Hf3Zr3N4 in C2/m, -1.5% uniaxial strain along [001]; DFT-PBE; D(E) averaged from about 0.2 eV below to about 0.2 eV above EF 0.414 states/eV per atom; elastic strain energy 3.240 meV/atom; σ (uniaxial, tension positive) -4.654 GPa
lithium tantalum niobium oxide Li2TaNbO6 in R-3, rhombohedral, +4.5% shear deformation between [11-20] and [1-100]; HSE06@PBE; calculated smallest direct gap 4.751 eV
A15 V3Si in Pm-3n, cubic, biaxial ε∥ = -0.5%, (111) plane; DFT (LDA); calculated band-gap energy 0.00 eV [observed: unstrained V3Si (Pm-3n): band gap 0 eV (a metal, no gap)]
TiPt2SeTe5 in P3m1, trigonal; DFT-PBE; magnetization M 0.05 μB per atom
ZrOS in P-4m2, tetragonal; MACE-MPA-0 (machine-learned potential); lowest Γ-point phonon frequency excluding acoustic modes (imaginary reported as negative) 64.76 cm⁻¹
BiSbTe3 in R3m, rhombohedral, at p = 8 GPa; rSCAN; D(E) averaged from about 0.2 eV below to about 0.2 eV above EF 0.434 states/eV per atom
CdZrO2Br2 in P4mm, tetragonal, at p = 4 GPa; r2SCAN+rVV10; mean atomic volume 17.4 Å^3/atom
cobalt nickel oxide CoNiO2 in R-3m, rhombohedral, biaxial ε∥ = -1.2%, (0001) plane; DFT-PBE; magnetization M 0.25 μB per atom
L12 Ni3Fe in Pm-3m, cubic, using the Ni3Al cell parameters; DFT-PBEsol; D(E) averaged from about 0.2 eV below to about 0.2 eV above EF 0.767 states/eV per atom; mean Fermi velocity ⟨vF⟩ 2.858 10⁵ m/s; spin polarisation of the electronic states near the Fermi level -59.10 %; max. atomic spin moment ms 2.862 μ_B; Drude plasma energy ħω_p averaged over directions 5.874 eV; product of resistivity and electron mean free path, averaged over directions 8.406 10⁻¹⁶ Ω m² [observed: unstrained Ni3Fe (Cu3Au type, Pm-3m): ordered moment 2.99 μB (for Fe, ordered state)]
Li2CaSiO4 in I-42m, tetragonal, at p = 10 GPa; rigid-ion Morse (force field); mean atomic volume 9.7 Å^3/atom [observed: Li2CaSiO4 (I-42m) at ambient pressure: volume 10.33 Å³/atom (diffraction)]
Ca2SnZrO6 in Fm-3m, at 20 GPa; PET-MAD-S 1.6+D3(BJ) (machine-learned potential) (remark: without LO-TO splitting); highest Γ-point phonon frequency 1030 cm⁻¹
technetium oxide TcO2 in I4_1/amd, tetragonal; MACE-MPA-0 (machine-learned potential); E_form -1.38 eV atom⁻¹ [observed: TcO2 (P21/c): formation enthalpy -103.4 kcal/mol (298 K)]
TiTaAl6 in P4/mmm, -0.5% biaxial strain in the (001) plane; DFT-PBE; D(E) averaged from about 0.2 eV below to about 0.2 eV above EF 0.273 states/eV per atom; elastic strain energy 0.815 meV/atom; avg. in-plane stress (+ = tension) -1.532 GPa
lithium tin carbide Li3SnC2 in Imm2, orthorhombic; DFT-PBE; E_form 0.43 eV atom⁻¹
tantalum zirconium sulfide TaZrS4 in P2/m, monoclinic; r2SCAN+D3(BJ); E_form -1.53 eV atom⁻¹
cadmium mercury zinc sulfide CdHg3Zn2S6 in P3m1, trigonal; DFT-r2SCAN; hole eff. mass (directional harmonic avg.) 0.289 m_0
CSi7 in Pm, monoclinic, [100] axis strained by -4.5%, remaining dimensions unchanged; GFN1-xTB (tight binding); D(E) averaged from about 0.2 eV below to about 0.2 eV above EF 0.044 states/eV per atom; elastic strain energy 26.07 meV/atom; σ (uniaxial, tension positive) -10.04 GPa
hexagonal close-packed Al; PBE+rVV10L (remark: without LO-TO splitting); highest Γ-point phonon frequency 296 cm⁻¹
scandium yttrium aluminum nitride ScY2Al2N5 in R3m, rhombohedral; SevenNet-l3i5 (machine-learned potential); lowest Γ-point phonon frequency excluding acoustic modes (imaginary reported as negative) 40.01 cm⁻¹
lithium beryllium arsenide LiBeAs in P4/nmm, tetragonal, +2% [100] uniaxial strain; WC; mean atomic volume 14.5 Å^3/atom [observed: unstrained LiBeAs (P4/nmm): volume 14.57 Å³/atom (diffraction)]
β-CrPO4 in Cmcm, orthorhombic; DFT-r2SCAN (remark: not the ground state); E_form -2.45 eV atom⁻¹
Ru-Ir-Co compound RuIrCo in P3m1, trigonal, at p = 3 GPa; DFT-PBEsol; calculated band-gap energy 0.00 eV
Ba-Mn-Pb-Bi compound BaMnPbBi in Imm2, orthorhombic; DFT-r2SCAN (remark: doubtful: it includes the strain energy of another functional's geometry); E_form -0.48 eV atom⁻¹
titanium bismuth iron oxide TiBiFe2O6 in R3, rhombohedral, at p = 3 GPa; LAK; D(E) averaged from about 0.2 eV below to about 0.2 eV above EF 0.710 states/eV per atom; max. atomic spin moment ms 3.859 μ_B
gallium aluminum arsenide GaAlAs2 in P3m1, trigonal, biaxial ε∥ = +3%, (0001) plane; DFT-PBEsol; lattice parameter a 4.131 Å; c-axis length 19.56 Å; mass per unit volume 4.250 g/cm3; average nearest-neighbour interatomic distance 2.479 Å; minimum first-shell distance around As 2.475 Å; d_max from As to its first coordination shell 2.513 Å
TiSi3O8 in I-42d, I212121 order; DFT-PBEsol; configurational energy (P-4m2 ordering taken as zero) -12.74 meV/atom
Mn2SiO4 in Fd-3m, cubic; DFT-PBEsol (remark: not the ground state; doubtful); D(E) averaged from about 0.4 eV below to about 0.4 eV above EF 0.247 states/eV per atom; spin polarisation of the electronic states near the Fermi level 46.36 %
Zr2S3Te in Pmn21; DFT (LDA); D(E) averaged from about 0.4 eV below to about 0.4 eV above EF 0.392 states/eV per atom
Ge3Si3N8 in R-3m, rhombohedral, biaxial ε∥ = +1.5%, (0001) plane; GLLB-SC; calculated smallest direct gap 3.258 eV
cesium manganese cobalt fluoride Cs3MnCo2F9 in P6_3/mmc, hexagonal; PBE+U; lattice parameter a 6.237 Å; c-axis length 15.03 Å
manganese zinc sulfide MnZn4S5 in P3m1, trigonal, P3m1 ordered phase, 20% dissimilar pairs; PBE+U; magnetization M 0.50 μB per atom
Cu2NCl in P-4m2; DFT-PBE; E_form 0.34 eV atom⁻¹